LDA run on TiAlMo5 (Fmm2) finished: density of states within about 0.2 eV of the Fermi level = 0.712 states/eV per atom
PET-OMat-S (machine-learned potential) run on Zn2SbFe3O8 (R-3m) finished: volume = 11.7 Å³ per atom
r2SCAN run on LaCoNb2O7Cl (P4/mmm) finished: density = 4.995 g/cm³, mean distance to the nearest neighbour = 2.050 Å, lattice constant a = 3.857 Å, lattice constant c = 11.87 Å, mean distance from the Co site to its 2 nearest neighbours = 1.860 Å; vs experiment: a = 3.908, c = 11.63 Å (295 K, powder X-ray diffraction)
HSE06+D3(BJ) run on Cu2TiTe3 (P21/m) finished: calculated smallest direct gap = 0.375 eV
PBEsol+DMFT run on Ru4Ni5 (I4/mmm), on the lattice of Fe4Ni5 finished: largest lasting moment of a d shell in the paramagnet = 0.177 μB, largest instantaneous moment of a d shell = 1.560 μB, mass enhancement of the quasiparticles = 1.428
PET-MAD-S 1.6 (machine-learned potential) run on AuGaCl4 (I-4) (remark: doubtful: it relaxed to a cell whose proportions differ from the given one's by over 8%) finished: lowest optical phonon at the zone centre (negative if imaginary) = -65.03 cm⁻¹
PBEsol run on CrMnPt4Al2 (P4/mmm) (remark: not the ground state) finished: density of states within about 0.2 eV of the Fermi level = 0.625 states/eV per atom, spin polarisation near the Fermi level = 54.59 %, largest spin moment on one atom = 3.586 μB, orbital moment of the most magnetic element = 0.065 μB, shear modulus (Hill average) = 79.89 GPa, Young's modulus (Hill average) = 211.9 GPa
MACE-MPA-0 (machine-learned potential) run on CdIn2GeP4 (I-42m) finished: volume = 24.9 Å³ per atom
PBEsol run on Sc2SnN (P63/mmc) finished: density of states within about 0.2 eV of the Fermi level = 0.310 states/eV per atom, shear modulus (Hill average) = 81.03 GPa, Young's modulus (Hill average) = 197.6 GPa, elastic constant C11 = 232.2 GPa, elastic constant C12 = 66.38 GPa, elastic constant C13 = 57.66 GPa
r2SCAN run on CTi2 (P-3m1), on the lattice of CV2 finished: density of states within about 0.2 eV of the Fermi level = 0.541 states/eV per atom, mean Fermi velocity = 3.199 10⁵ m/s, shear modulus (Hill average) = 103.9 GPa, Young's modulus (Hill average) = 278.5 GPa, elastic constant C11 = 592.1 GPa, elastic constant C12 = 160.8 GPa
v2-sregTM run on ordered SnVS0.5Te3.5 (P3m1) finished: magnetic moment = 0.17 μB per atom
r2SCAN run on Co4IrAl5 (P4/mmm) finished: density = 7.930 g/cm³, mean distance to the nearest neighbour = 2.471 Å, lattice constant a = 2.883 Å, lattice constant c = 14.18 Å, mean distance from the Ir site to its 12 nearest neighbours = 2.672 Å
LAK run on Fe6GaTl (P4/mmm) finished: density of states within about 0.2 eV of the Fermi level = 0.506 states/eV per atom, spin polarisation near the Fermi level = -42.66 %, largest spin moment on one atom = 2.851 μB
HSE06 run on Co4IrNiAl6 (P4mm) finished: density of states within about 0.4 eV of the Fermi level = 0.278 states/eV per atom, spin polarisation near the Fermi level = -2.71 %, largest spin moment on one atom = 1.174 μB
r2SCAN run on Tl2GeSe3 (P-1), +1.5% biaxial strain in the (001) plane finished: hole mass (harmonic mean over directions) = 0.735 m_e, energy relative to the unstrained cell = 0.870 meV/atom, mean in-plane stress, positive in tension = 0.355 GPa
r2SCAN run on Mg3MnO4 (Pmmm) finished: electron effective mass = 0.36 electron masses
GAM run on Sn6Ge7C3 (Pm) (remark: doubtful: it includes the strain energy of another functional's geometry) finished: formation energy = 0.49 eV per atom
r2SCAN+rVV10 run on SnTiSSe3 (Pm) finished: formation energy = -0.87 eV per atom
r2SCAN+rVV10 run on Cu2Bi2SnO4SeS (Cmcm) finished: density of states within about 0.4 eV of the Fermi level = 0.172 states/eV per atom
MACE-MPA-0 (machine-learned potential) run on Zr4C2PSe (P-6m2), on the lattice of Ti4C2PSe finished: shear modulus (Hill average) = 145.9 GPa, Young's modulus (Hill average) = 391.2 GPa, elastic constant C11 = 544.3 GPa, elastic constant C12 = 320.7 GPa, elastic constant C13 = 351.6 GPa, elastic constant C33 = 534.9 GPa
r2SCAN+SOC run on CaAgZnSi2 (F222), I-4m2 order finished: density of states within about 0.4 eV of the Fermi level = 0.191 states/eV per atom
r2SCAN+D3(BJ) run on ordered AlSe0.5S0.5 (P21/m), on the lattice of Ga2SeS (remark: doubtful) finished: electron effective mass = 0.43 electron masses
r2SCAN+rVV10 run on Ni6Cu2Zn (Fmmm) finished: volume = 10.8 Å³ per atom
PBEsol+DMFT run on Ni3S (C2/m), +3.6% shear strain between [010] and [100] finished: largest lasting moment of a d shell in the paramagnet = 0.185 μB, largest instantaneous moment of a d shell = 1.024 μB, mass enhancement of the quasiparticles = 1.711
PBEsol run on Ru3NiSi4 (R3) finished: volume = 12.5 Å³ per atom
LDA run on tetradymite-type Bi2Se2Te, +3.6% uniaxial strain along [0001] finished: median energy of the optical transitions = 2.237 eV, hole mass (harmonic mean over directions) = 0.725 m_e
r2SCAN+D3(BJ) run on C4Cl3CoO4Pb (R3) finished: bulk modulus = 9 GPa
r2SCAN run on ordered Hf2NiAs0.75P0.25 (Cm), +0.75% biaxial strain in the (001) plane finished: longest distance from Ni to its first shell of neighbours = 3.004 Å, strain normal to the (001) plane = -0.680 %
PET-OMat-S (machine-learned potential) run on CaCo2Ga2 (I4/mmm) finished: elastic constant C44 = 35.66 GPa, Poisson's ratio (Hill average) = 0.314, longitudinal speed of sound in a polycrystal = 4.625 km/s, transverse speed of sound in a polycrystal = 2.409 km/s, elastic Debye temperature = 313.0 K
r2SCAN run on NaBeAs (P63/mmc), +2% biaxial strain in the (10-10) plane finished: lattice constant c = 9.066 Å, density = 3.064 g/cm³, mean distance to the nearest neighbour = 2.514 Å, shortest distance from As to its first shell of neighbours = 2.200 Å, longest distance from As to its first shell of neighbours = 2.228 Å, strain normal to the (10-10) plane = -0.514 %; vs experiment: unstrained NaBeAs (Ni2In type, P63/mmc): a = 3.82, c = 8.948 Å (X-ray diffraction), density 3.16 g/cm³ (directly measured density)
SevenNet-l3i5 (machine-learned potential) run on ordered Ba0.5Sr0.5Pb2O3 (Amm2) finished: lowest optical phonon at the zone centre (negative if imaginary) = 38.84 cm⁻¹
r2SCAN run on W2B (tungsten hemiboride) (I4/mcm), -0.75% uniaxial strain along [001] finished: lattice constant a = 5.573 Å, lattice constant c = 4.725 Å, density = 17.13 g/cm³, mean distance to the nearest neighbour = 2.376 Å, shortest distance from B to its first shell of neighbours = 2.362 Å, longest distance from B to its first shell of neighbours = 2.383 Å; vs experiment: unstrained W2B (I4/mcm): density 17.09 g/cm³; unstrained W2B (γ, tetragonal, I4/mcm): a = 5.564, c = 4.74 Å